LiMnO5P [P-1, triclinic]; r2SCAN+U; net moment 0.00 μB per atom
YMn3B2 [P6/mmm]; r²SCAN; mean Bader basin volume (Y) 14.2 Å³; mean Bader basin volume (Mn) 12.3 Å³; mean Bader basin volume (B) 11.4 Å³
Al2Ca5 [Ibam, orthorhombic]; r²SCAN; interband ε2 (0.5 eV) 39; interband ε2 (0.75 eV) 38; interband ε2 (1 eV) 34; interband ε2 (1.25 eV) 32; interband ε2 (1.5 eV) 28; interband ε2 (2 eV) 14
UCu2Na2Te4 [C2/m, monoclinic]; r2SCAN+rVV10; quadrupole coupling size (Cu) 7.91 MHz; highest NQR line (Cu) 4.42 MHz
orthorhombic lithium manganese(III) oxide; r2SCAN+U; largest spin moment within a sphere 3.27 μB [lab value: ordered moment 3.69 μB (for Mn, at 11 K, by neutron diffraction, on a powder)]
FeCr2V [F-43m, cubic]; r2SCAN with spin–orbit coupling; spin magnetisation 0.20 T
Y8CTe3S3 [R-3m]; r2SCAN+rVV10; states at the Fermi level per eV per atom of its element (Y 4d) 0.74; states at the Fermi level per eV per atom of its element (C 2p) 0.043; states at the Fermi level per eV per atom of its element (Te 5s) 0.007; states at the Fermi level per eV per atom of its element (Te 5p) 0.070; states at the Fermi level per eV per atom of its element (S 3p) 0.057
ScNaS2 [R-3m, rhombohedral]; r²SCAN; electron mass (in the ab plane) 0.64 m_e; electron mass (along c) 1.1 m_e